cubic ordered Hf0.5Zr0.5Zn [Fm-3m, No. 225] | revTPSS | formation enthalpy -0.27 eV per atom
rhombohedral Al2In5As7 [R3m, No. 160] | PBEsol | formation enthalpy -0.24 eV per atom
trigonal TiAs2O6H2 [P-3, No. 147] | SevenNet-0+D3(BJ) (machine-learned potential) | formation enthalpy -1.37 eV per atom
monoclinic ScSb3Se4Te2 [Cm, No. 8] | LDA (remark: doubtful: it includes the strain energy of another functional's geometry) | formation enthalpy -0.50 eV per atom
tetragonal V2HfCaO8 [I-4m2, No. 119] | r2SCAN | formation enthalpy -3.07 eV per atom
monoclinic Al2MgBa2As4 [C2/m, No. 12] | AM05 (remark: doubtful: it includes the strain energy of another functional's geometry) | formation enthalpy -0.78 eV per atom
tetragonal AgBaGe3 [I4mm, No. 107] | optB88-vdW | formation enthalpy -0.37 eV per atom
ScNi [Pm-3m] | PET-OMat-S (machine-learned potential) | formation enthalpy -0.50 eV per atom; vs experiment: formation enthalpy -89.3 kJ/mol, or -0.463 eV per atom (give or take 0.024, by direct synthesis calorimetry)
rhombohedral InSn2N [R3m, No. 160] | MACE-MPA-0 (machine-learned potential) | formation enthalpy 0.26 eV per atom
orthorhombic B2NP [Pmc2_1, No. 26] | PET-MAD-S 1.6+D3(BJ) (machine-learned potential) | formation enthalpy -0.47 eV per atom
monoclinic Sr4GeTeI2 [P2/m, No. 10] | r²SCAN+D3(BJ) (remark: doubtful: it includes the strain energy of another functional's geometry) | formation enthalpy -1.62 eV per atom
monoclinic Sr3Ra3S5O [Cm, No. 8] | HSE06 (remark: doubtful: it includes the strain energy of another functional's geometry) | formation enthalpy -2.18 eV per atom